Computed values

DFT (r2SCAN) gives trigonal Sn7Ge7Si2 (P3m1) ((10-10) biaxial strain, ε = -2%) an elastic strain energy of 9.544 meV per atom and a direction-averaged in-plane stress σip (positive for tension) of -2.766 GPa. Experiment gives SnGeS3 (P21/c) a volume of 24.47 Å³/atom (diffraction). rev-vdW-DF2 gives trigonal SnGeS3 (P-31m) a cell volume per atom of 23 A^3/atom. DFT (LDA) predicts that tetragonal CoNi4 (I4/m) has a cell volume per atom of 10 A^3/atom. SCAN gives Pd7Sn (Fm-3m) a density of states within about 0.2 eV of the Fermi energy of 1.137 states/eV per atom. In the lab, MoSi2 (I4/mmm) shows a volume of 13.42 Å³/atom (diffraction). SOGGA11 predicts that beta-MoSi2 (P6222) has a cell volume per atom of 14 A^3/atom. SOGGA11 gives triclinic C14H22CuN4 (P-1) (0.5 GPa) a magnetization M of 0.0 Bohr magnetons per atom. DFT (LDA) gives orthorhombic TiRuCoCu (Pmmm) a magnetization M of 0.3 Bohr magnetons per atom. DFT-PBEsol gives hexagonal Ba2AgNiSb2 (P-6m2) a S-wave velocity of the polycrystalline material of 1.940 km s⁻¹ and a Debye temperature derived from elastic moduli of 210.0 K. HSE06+D3 predicts that Sb4TeSe3Cl4 (P3m1) has a computed energy band gap of 1.7 eV. WC gives tetragonal Fe2TlSe2 (I4/mmm) (remark: doubtful: it includes the strain energy of another functional's geometry) a formation energy of -0.2 eV/atom. DFT-PBEsol gives tetragonal NaBaAgHfS4 (I-4) a cell volume per atom of 25 A^3/atom. rev-vdW-DF2 predicts that monoclinic Hf2Ti2SnS10 (C2/m) ((100)-plane biaxial strain: +2.4%, cell clamped out of plane) has a CBM effective mass of 0.76 m0. r2SCAN0 predicts that SnGe2C3Si2 (P1) (+2.4% biaxial strain in the (001) plane, other dimensions held) has a computed minimum vertical band gap of 1.297 eV. DFT-PBEsol gives orthorhombic HfZrCdC (Amm2) a density of states within about 0.2 eV of the Fermi energy of 0.374 states/eV per atom. hybrid DFT (HSE06) gives orthorhombic Rh7Ni5 (Pmm2) a density of states within about 0.4 eV of the Fermi energy of 0.537 states/eV per atom, a spin polarization around the Fermi energy of -9.60 % and a largest atomic spin magnetic moment of 1.279 Bohr magnetons. evGW0@r2SCAN gives rhombohedral Rb3K2AgSb2 (R-3m) a computed minimum vertical band gap of 2.110 eV. mBEEF gives tetragonal In2Au2Sn3 (I4/mmm) (uniaxial [010] strain of +1.5%) a density of states within about 0.2 eV of the Fermi energy of 0.405 states/eV per atom. hybrid DFT (HSE06) gives rhombohedral KNa2YCl6 (R3) ((0001) biaxial strain, ε = +1.5%) an εzz (z normal to the (0001) plane) of -1.366 %. DFT (LDA) gives monoclinic NbWGe2Si2 (C2/m) (2.5 GPa) a density of states within about 0.2 eV of the Fermi energy of 0.260 states/eV per atom. optB88-vdW predicts that trigonal LuHBrI (P-3m1) has a min. optical phonon freq. at Γ (imag. as negative) of 20.40 1/cm. hybrid DFT (HSE06) gives orthorhombic SrMg2O3 (Immm) a cell volume per atom of 12 A^3/atom. DFT-PBEsol predicts that Li2YLuS4 (I-4m2) has a formation energy of -1.9 eV/atom. DFT-PBEsol gives Zn5STe4 (Imm2) (remark: without LO-TO splitting) a maximum zone-center phonon frequency (no LO-TO splitting) of 296 1/cm. vdW-DF-cx predicts that LaCuAuGe2 (I-4m2) has a formation energy of -0.6 eV/atom.